crystal  symmetry  case  theory  remark  result  measured
FeSi2  Cmce  -  AM05  -  spin moment per Fe atom 0.00 μ_B  -
HoAu3  Pmmn, orthorhombic  -  vdW-DF-cx  -  lattice parameter a 4.963 Å; unit-cell parameter b 6.027 Å; cell parameter along the c axis 5.085 Å  a = 4.966, b = 6.06, c = 5.086 Å (diffraction, on the paper's own axes)
alpha-Li3BO3  -  -  r2SCANh  -  lattice parameter a 3.231 Å; unit-cell parameter b 9.119 Å; cell parameter along the c axis 8.251 Å; ∠(a, c) 100.98 °  -
rock salt SrTe  Fm-3m, cubic  structure relaxed with r2SCAN+rVV10  HISS  -  computed energy gap 2.73 eV  smallest direct gap = 3.6 eV (optical spectroscopy)
SnP2S6  R3, rhombohedral  -  HSE06  -  volume per atom 26.2 Å^3/atom  -
CuSe3Br  Pmna  -  SCAN, Reuss's bound, as under hydrostatic pressure  -  incompressibility 16 GPa  -
zinc blende CuI  -  -  r2SCANh  -  θ_Debye 181 K  Debye temperature = 180 K
CaFeSi2O6  C2/c, monoclinic  -  optB88-vdW  -  lattice parameter a 9.973 Å; unit-cell parameter b 8.890 Å; cell parameter along the c axis 5.211 Å; ∠(a, c) 103.56 °  a = 9.851, b = 9.021, c = 5.252 Å (powder XRD, on the paper's own axes)
Pb7Bi4Se13  C2/m, monoclinic  -  HSE06+D3  -  computed energy gap 0.83 eV  band gap = 0.29 eV (monoclinic)
NaYbS2  R-3m, rhombohedral  -  HSEsol  -  volume per atom 21.4 Å^3/atom  volume = 21.68 Å³/atom (293 K, diffraction)
chalcopyrite AgAlSe2  I-42d  -  AM05  -  ΔE_f -0.56 eV atom⁻¹  -
K2B4O7  P-1  -  PBE0  -  volume per atom 12.1 Å^3/atom  volume = 11.92 Å³/atom (diffraction)
RbFeMo2O8  P-3m1, trigonal  -  PBEsol  -  volume per atom 17.4 Å^3/atom  -
TlBiS2  R-3m  -  PBE  -  lattice parameter a 4.159 Å; cell parameter along the c axis 22.343 Å  a = 4.15 Å (rhombohedral)
spinel CoCr2O4  Fd-3m, cubic  -  revPBE+D3  D3 may have made this false  spin moment per Co atom 2.24 μ_B; spin moment per Cr atom 2.32 μ_B  -
magnetite (Fe3O4)  Fd-3m, cubic  -  r2SCANh  -  volume per atom 10.5 Å^3/atom  volume = 10.56 Å³/atom (diffraction)